Simulation summary

optB88-vdW gives hexagonal rhenium telluride (ReTe$_{2}$) [P6$_{3}$/mmc] (remark: without LO-TO splitting) a highest phonon wavenumber at q = 0 (without LO–TO splitting) of 214 cm^-1.
HSE06 hybrid DFT predicts that monoclinic GaIn$_{3}$P$_{3}$Sb [Cm] (remark: without LO-TO splitting) has a highest phonon wavenumber at q = 0 (without LO–TO splitting) of 316 cm^-1.
DFT (PBEsol) predicts that monoclinic yttrium aluminum indium oxide (Y$_{2}$AlInO$_{6}$) [Cm] ((100) in-plane biaxial strain of -1%) (remark: without LO-TO splitting) has a highest phonon wavenumber at q = 0 (without LO–TO splitting) of 730 cm^-1.
Experiment gives WSi2 (I4/mmm) a highest zone-centre phonon of 450 cm⁻¹ (film, Raman scattering). PET-MAD-S 1.6+D3(BJ) (machine-learned potential) gives hexagonal WSi$_{2}$ (+2% (10-10) biaxial strain, out-of-plane dimension fixed) (remark: without LO-TO splitting) a highest phonon wavenumber at q = 0 (without LO–TO splitting) of 415 cm^-1.
DFT (PBEsol) gives tetragonal Ba$_{2}$GeSiN$_{4}$ [I-4] (remark: without LO-TO splitting) a highest phonon wavenumber at q = 0 (without LO–TO splitting) of 858 cm^-1.
PET-OMAD-S (machine-learned potential) gives trigonal Hg$_{8}$Se$_{3}$Te$_{5}$ [P3m1] (remark: without LO-TO splitting) a highest phonon wavenumber at q = 0 (without LO–TO splitting) of 163 cm^-1.
DFT (PBEsol) gives D022 TaAl3 [I4/mmm] (+1% biaxial strain in the (001) plane) (remark: without LO-TO splitting) a highest phonon wavenumber at q = 0 (without LO–TO splitting) of 346 cm^-1.
rev-vdW-DF2 gives rhombohedral hafnium selenide (HfSe$_{2}$) [R-3m] (2 GPa) (remark: without LO-TO splitting) a highest phonon wavenumber at q = 0 (without LO–TO splitting) of 218 cm^-1.
SevenNet-0 (machine-learned potential) gives cubic Mo-Rh compound Mo$_{3}$Rh [Pm-3n] (remark: without LO-TO splitting) a highest phonon wavenumber at q = 0 (without LO–TO splitting) of 223 cm^-1.
HSE06 hybrid DFT predicts that orthorhombic InAl$_{4}$P$_{3}$As$_{2}$ [Imm2] (-3.6% (001) biaxial strain, out-of-plane dimension fixed) (remark: without LO-TO splitting) has a highest phonon wavenumber at q = 0 (without LO–TO splitting) of 493 cm^-1.
DFT (PBEsol) gives cubic Ta-Ru-Rh-Ga compound TaRuRhGa [F-43m] (at the lattice parameters of ZrRuRhGa) (remark: without LO-TO splitting) a highest phonon wavenumber at q = 0 (without LO–TO splitting) of 172 cm^-1.
r2SCAN meta-GGA predicts that orthorhombic GaAl$_{4}$SbAs$_{4}$ [Imm2] (6 GPa) (remark: without LO-TO splitting) has a highest phonon wavenumber at q = 0 (without LO–TO splitting) of 400 cm^-1.
HSE06 hybrid DFT predicts that rhombohedral actinium gallium fluoride (AcGaF$_{6}$) [R-3m] (12 GPa) (remark: without LO-TO splitting) has a highest phonon wavenumber at q = 0 (without LO–TO splitting) of 645 cm^-1.
r2SCAN meta-GGA predicts that tetragonal platinum sulfide (PtS) [P4$_{2}$/m] (uniaxial [110] strain of -4.5%, laterally clamped) (remark: without LO-TO splitting) has a highest phonon wavenumber at q = 0 (without LO–TO splitting) of 470 cm^-1.
r2SCAN meta-GGA predicts that orthorhombic barium copper selenide (Ba$_{2}$Cu$_{3}$Se$_{5}$) [Cmmm] (remark: without LO-TO splitting) has a highest phonon wavenumber at q = 0 (without LO–TO splitting) of 267 cm^-1.
DFT (PBEsol) predicts that orthorhombic Al$_{5}$Sb$_{3}$O$_{3}$ [Pmm2] (remark: without LO-TO splitting) has a highest phonon wavenumber at q = 0 (without LO–TO splitting) of 1043 cm^-1.
DFT (PBEsol) predicts that B11 TiCu ((110) in-plane biaxial strain of +1.5%) (remark: without LO-TO splitting) has a highest phonon wavenumber at q = 0 (without LO–TO splitting) of 302 cm^-1.
DFT (PBEsol) gives monoclinic Fe-Ir compound Fe$_{5}$Ir [C2/m] (remark: without LO-TO splitting) a highest phonon wavenumber at q = 0 (without LO–TO splitting) of 324 cm^-1.
r2SCAN meta-GGA predicts that monoclinic scandium yttrium nitride (ScYN$_{2}$) [P2/m] (remark: without LO-TO splitting) has a highest phonon wavenumber at q = 0 (without LO–TO splitting) of 640 cm^-1.
HSE06 hybrid DFT gives ZrCoAs [F-43m] (-2.4% biaxial strain in the (001) plane) (remark: without LO-TO splitting) a highest phonon wavenumber at q = 0 (without LO–TO splitting) of 278 cm^-1.
r2SCAN meta-GGA predicts that orthorhombic CdBe$_{4}$S$_{2}$Se$_{3}$ [Imm2] (under uniaxial strain of +1.5% in the [010] direction) (remark: without LO-TO splitting) has a highest phonon wavenumber at q = 0 (without LO–TO splitting) of 592 cm^-1.
DFT (PBEsol) gives tetragonal Ti-Co-Cu compound Ti$_{3}$Co$_{2}$Cu [P4/mmm] ((001) in-plane biaxial strain of -1.5%) (remark: without LO-TO splitting) a highest phonon wavenumber at q = 0 (without LO–TO splitting) of 275 cm^-1.
PET-OMat-S (machine-learned potential) gives CaF2-type FeSi$_{2}$ ((001) in-plane biaxial strain of +2.4%) (remark: without LO-TO splitting) a highest phonon wavenumber at q = 0 (without LO–TO splitting) of 320 cm^-1.
HSEsol gives tetragonal Ni-Cu-Ga compound Ni$_{2}$CuGa [P4/mmm] (remark: without LO-TO splitting) a highest phonon wavenumber at q = 0 (without LO–TO splitting) of 283 cm^-1.
DFT (PBEsol) predicts that monoclinic Rb$_{2}$CN$_{2}$ [C2/m] (remark: without LO-TO splitting) has a highest phonon wavenumber at q = 0 (without LO–TO splitting) of 2010 cm^-1.
DFT (PBEsol) gives tetragonal thallium gallium fluoride (TlGaF$_{4}$) [P4/mmm] (remark: without LO-TO splitting) a highest phonon wavenumber at q = 0 (without LO–TO splitting) of 616 cm^-1.
Experimentally, Si0.5Ge0.5 (diamond-type random alloy, Fd-3m) has a highest zone-centre phonon of 490 cm⁻¹ (film, 300 K, Raman scattering). r2SCAN meta-GGA gives wurtzite SiGe [P63mc] (at 2 GPa) (remark: without LO-TO splitting) a highest phonon wavenumber at q = 0 (without LO–TO splitting) of 422 cm^-1.
PET-MAD-S 1.6+D3(BJ) (machine-learned potential) gives trigonal indium gallium aluminum antimonide (In$_{3}$GaAl$_{2}$Sb$_{6}$) [P3m1] (remark: without LO-TO splitting) a highest phonon wavenumber at q = 0 (without LO–TO splitting) of 321 cm^-1.
DFT (PBEsol) predicts that Ba2SrBi2 [P-3m1] (remark: without LO-TO splitting) has a highest phonon wavenumber at q = 0 (without LO–TO splitting) of 102 cm^-1.
HSE12s gives tetragonal Ti-Cu-Sn compound Ti$_{2}$CuSn [P4/mmm] (remark: without LO-TO splitting) a highest phonon wavenumber at q = 0 (without LO–TO splitting) of 297 cm^-1.
HSE06 hybrid DFT gives tetragonal B$_{7}$NP$_{6}$ [I-4m2] (remark: without LO-TO splitting) a highest phonon wavenumber at q = 0 (without LO–TO splitting) of 905 cm^-1.
DFT (PBEsol) predicts that PbGe3Se2Te2 [Cm] (remark: without LO-TO splitting) has a highest phonon wavenumber at q = 0 (without LO–TO splitting) of 173 cm^-1.